We ran LDA on hexagonal NiSb (uniaxially strained by -3% along [0001]) and found that its electronic DOS in a window of about ±0.2 eV centered on the Fermi energy is 0.511 states/eV per atom, its average v<sub>F</sub> is 6.114 10⁵ m/s, its strain-induced change in total energy is 8.324 meV per atom and its longitudinal stress in uniaxial tension (+) or compression (−) is -5.341 GPa. We ran PBEsol on hcp Mg (at 6 GPa) and found that its electronic DOS in a window of about ±0.2 eV centered on the Fermi energy is 0.372 states/eV per atom, its average v<sub>F</sub> is 9.714 10⁵ m/s, its Drude ħω_p (rms average over x, y and z) is 7.639 eV, its Drude ħω_p (ab-plane component) is 7.498 eV, its Drude plasma frequency for light polarized along c is 7.914 eV and its direction-averaged resistivity scaling figure of merit (ρ<sub>0λ</sub>) is 9.560 10⁻¹⁶ Ω m². When Hf<sub>2</sub>TiN<sub>3</sub> (space group P-3m1) is calculated with WC, the electronic DOS in a window of about ±0.2 eV centered on the Fermi energy is 0.336 states/eV per atom. When rhombohedral Sb (space group R-3m) (at 1.5 GPa) is calculated with PBEsol+SOC (remark: doubtful), the electronic DOS in a window of about ±0.2 eV centered on the Fermi energy is 0.098 states/eV per atom. We ran PBE on WNbC<sub>2</sub> (space group Pmm2) and found that its electronic DOS in a window of about ±0.2 eV centered on the Fermi energy is 0.610 states/eV per atom and its average v<sub>F</sub> is 3.626 10⁵ m/s. When LuNiBC (space group P4/nmm) is calculated with r²SCAN, the electronic DOS in a window of about ±0.2 eV centered on the Fermi energy is 0.171 states/eV per atom. When Ta<sub>2</sub>RuCu (space group I4/mmm) is calculated with PBEsol, the electronic DOS in a window of about ±0.2 eV centered on the Fermi energy is 0.711 states/eV per atom, the average v<sub>F</sub> is 4.728 10⁵ m/s, the Hill-averaged shear modulus G<sub>H</sub> is 59.88 GPa, the aggregate Young's modulus Y (VRH) is 165.5 GPa, the elastic stiffness coefficient c<sub>11</sub> is 259.9 GPa and the elastic stiffness coefficient c<sub>12</sub> is 237.6 GPa. We ran r²SCAN on ZrGa<sub>3</sub> (space group I4/mmm) (lattice fixed to that of TiGa<sub>3</sub>) and found that its electronic DOS in a window of about ±0.2 eV centered on the Fermi energy is 0.240 states/eV per atom, its average v<sub>F</sub> is 8.139 10⁵ m/s, its Drude ħω_p (rms average over x, y and z) is 5.481 eV, its Drude ħω_p (ab-plane component) is 5.616 eV, its Drude plasma frequency for light polarized along c is 5.202 eV and its direction-averaged resistivity scaling figure of merit (ρ<sub>0λ</sub>) is 14.61 10⁻¹⁶ Ω m². We ran PBEsol on AuCu3-type YIn<sub>3</sub> (space group Pm-3m) (+1.5% biaxial strain parallel to (001)) and found that its electronic DOS in a window of about ±0.2 eV centered on the Fermi energy is 0.447 states/eV per atom, its average v<sub>F</sub> is 7.239 10⁵ m/s, its Drude ħω_p (rms average over x, y and z) is 6.263 eV, its Drude ħω_p (ab-plane component) is 6.079 eV, its Drude plasma frequency for light polarized along c is 6.615 eV and its direction-averaged resistivity scaling figure of merit (ρ<sub>0λ</sub>) is 11.71 10⁻¹⁶ Ω m². We ran LDA on rock-salt SnSb (space group Fm-3m) and found that its electronic DOS in a window of about ±0.2 eV centered on the Fermi energy is 0.420 states/eV per atom and its average v<sub>F</sub> is 14.01 10⁵ m/s. Experiment gives Ru (P63/mmc) a shear modulus of 172 GPa, a Young's modulus of 410 GPa (polycrystal, as cast), a C11 of 563 GPa and a C12 of 188 GPa. We ran PBEsol on hexagonal close-packed Ru and found that its electronic DOS in a window of about ±0.2 eV centered on the Fermi energy is 0.765 states/eV per atom, its average v<sub>F</sub> is 7.001 10⁵ m/s, its Hill-averaged shear modulus G<sub>H</sub> is 214.6 GPa, its aggregate Young's modulus Y (VRH) is 534.8 GPa, its elastic stiffness coefficient c<sub>11</sub> is 628.6 GPa and its elastic stiffness coefficient c<sub>12</sub> is 209.9 GPa. We ran PBEsol on AsAlNSb (space group R3m) and found that its electronic DOS in a window of about ±0.2 eV centered on the Fermi energy is 0.071 states/eV per atom. We ran LDA on CrB-type NiB (-3.6% biaxial strain in (100), no Poisson relaxation) and found that its electronic DOS in a window of about ±0.2 eV centered on the Fermi energy is 0.259 states/eV per atom, its average v<sub>F</sub> is 4.650 10⁵ m/s, its strain-induced change in total energy is 48.65 meV per atom and its direction-averaged in-plane stress σ<sub>ip</sub> (positive for tension) is -31.01 GPa. We ran PBE on L11 PtCu (uniaxially strained by +4.5% along [0001]) (remark: doubtful) and found that its electronic DOS in a window of about ±0.2 eV centered on the Fermi energy is 0.423 states/eV per atom and its longitudinal stress in uniaxial tension (+) or compression (−) is 9.743 GPa. When rock-salt ZrC is calculated with LDA+SOC, the electronic DOS in a window of about ±0.2 eV centered on the Fermi energy is 0.150 states/eV per atom and the average v<sub>F</sub> is 5.358 10⁵ m/s. When Cu3Au-type Pt<sub>3</sub>Sn (+2% biaxial strain parallel to (001)) is calculated with LDA, the electronic DOS in a window of about ±0.2 eV centered on the Fermi energy is 0.276 states/eV per atom and the average v<sub>F</sub> is 3.357 10⁵ m/s.